DFT results

| crystal | space group | case | functional | remark | calculated energy gap [eV] | lab value |
|---|---|---|---|---|---|---|
| intermetallic Pd5Sn | C2/m | with the lattice vectors of Au5Sn | DFT-LDA | - | 0.00 | - |
| intermetallic Ti5W2 | I4/mmm | - | DFT (PBEsol) | - | 0.00 | - |
| CaO6I2 | C2/c | - | HSE06 hybrid DFT | - | 4.72 | - |
| Nb2AlC MAX phase | P63/mmc | +2.4% shear strain between [1-100] and [11-20] | DFT (PBEsol) | - | 0.00 | unstrained Nb2AlC (MAX phase, P63/mmc): band gap 0 eV (a metal, no gap) |
| ZrMoWO8 (zirconium molybdenum tungsten oxide) | Cm | uniaxial strain ε = +0.75% along [010] | GW (G0W0 from HSE06) | - | 5.04 | - |
| In12C2P3N | P1 | +2.4% isotropic strain within the (001) plane | r2SCAN meta-GGA | - | 0.00 | - |
| intermetallic V8Pt | I4/mmm | - | PBEsol+DMFT | - | 0.00 | - |
| C6H7FO3 | P1 | at p = 2 GPa | DD-r2SCANH | - | 9.18 | - |
| M'-YTaO4 | - | +1.2% shear deformation between [010] and [001] | DD-r2SCANH | - | 6.67 | unstrained YTaO4 (P2/c): band gap 5.1 eV (powder, absorption edge and luminescence excitation) |
| intermetallic BaRhIrSn2 | I-4m2 | -1.2% isotropic strain within the (100) plane | HSE06 hybrid DFT | - | 0.00 | - |
| CoGe2 | Cmce | +2% uniaxial strain along [100] | optB88-vdW | - | 0.00 | unstrained CoGe2 (phase not stated): band gap 0 eV (metallic, no gap) |
| Pb2CdBeSe4 (lead cadmium beryllium selenide) | P3m1 | - | WC | - | 0.63 | - |
| SnGeBi4Te8 | Cm | uniaxial strain ε = -1.5% along [010] | HSE06@PBE | doubtful: the k-points may have missed a band edge, or a crossing of bands | 0.25 | - |
| NaMnPO5 | P-1 | - | GW (G0W0 from HSE06) | - | 3.08 | - |
| intermetallic RuAl2 | Fddd | +2% isotropic strain within the (001) plane | HSE06 hybrid DFT | - | 0.69 | unstrained RuAl2 (Fddd): band gap 0.3 eV (polycrystal, 95% dense, Arrhenius fit of resistivity above 500 K) |
| BaNb2O6 | Pmma | +1.6% biaxial strain in the (010) plane | HSE06 hybrid DFT | - | 3.19 | unstrained BaNb2O6 (C2221): band gap 3.77 eV (powder, diffuse reflectance) |
| intermetallic MgZrCuRh | P-42m | - | HSE06 hybrid DFT | - | 0.00 | - |
| Sn2GeSi5 | Ima2 | - | DFT (PBEsol) | doubtful: the gap is so narrow that the bands may be crossed or inverted | 0.03 | - |
| MgZn4STe4 | I-4m2 | - | HSEsol | - | 2.08 | - |
| intermetallic Li5MnPt6 | Immm | - | HSE12 | not the ground state | 0.00 | - |
| molysite (FeCl3) | R-3 | - | HSEsol | not the ground state | 2.62 | - |
| Pd5Ni2Sb (palladium nickel antimonide) | I4/mmm | - | vdW-DF-cx | - | 0.00 | - |
| CaMgPH | R-3m | +2% isotropic strain within the (0001) plane | DD-PBE0 | - | 2.09 | - |
| ZrTaGaC (zirconium tantalum gallium carbide) | P-3m1 | - | r2SCAN meta-GGA | - | 0.00 | - |